Simulation summary

α-KHF2 (I4/mcm, #140), +0.75% [110] uniaxial strain / LDA / volume: 12.3 Å³ per atom [experiment: unstrained KHF2 (I4/mcm): volume 13.68 Å³/atom (diffraction)]
monoclinic K6 O7 Si2 (P21/c, #14), +2.4% [010] uniaxial strain / r2SCAN / energy relative to the unstrained cell: 1.815 meV/atom / uniaxial stress, positive in tension: 1.404 GPa
rutile GeO2, applied [100]–[001] shear of +6.75% / PBE / energy relative to the unstrained cell: 17.99 meV/atom / shear stress: 8.686 GPa
Zn2SeTe (R3m) / r2SCAN (remark: without LO-TO splitting) / highest zone-center phonon frequency: 210 cm⁻¹
tetragonal Hf1 O6 Sr2 Ti1 (P4/m, #83), -1.5% [001] uniaxial strain, lateral dimensions fixed / SevenNet-0 (machine-learned potential) / energy relative to the unstrained cell: 3.222 meV/atom / uniaxial stress, positive in tension: -5.338 GPa
rock-salt CsBr (Fm-3m, #225), (001)-plane biaxial strain: -4.5% / GW (G0W0@LDA) / calculated smallest direct gap: 6.614 eV [experiment: unstrained CsBr (Pm-3m): band gap 7.3 eV]
orthorhombic Co2 Cu2 Ni1 Ru3 (C222, #21) / SCAN / calculated band gap: 0.00 eV
trigonal C2 Si1 V1 (P3m1, #156) / PBEsol / formation energy: 0.01 eV per atom
Sm3Co2Cu2P4 (P-3m1) / PBE (remark: 4f levels left out) / calculated gap between filled and empty bands at the mesh's k-points, which can be wider than the band gap (0 if under 0.1 eV): 0.00 eV
NiB (P63/mmc) / PET-OMat-S (machine-learned potential) (remark: without LO-TO splitting) / highest zone-center phonon frequency: 1106 cm⁻¹
orthorhombic Mn1 O4 Sn1 Zn1 (Pnma, #62) / r2SCAN / net magnetic moment: 0.00 μB per atom
hexagonal B1 N2 Ni1 (P-6m2, #187) / rev-vdW-DF2 (remark: doubtful) / lattice constant c: 6.459 Å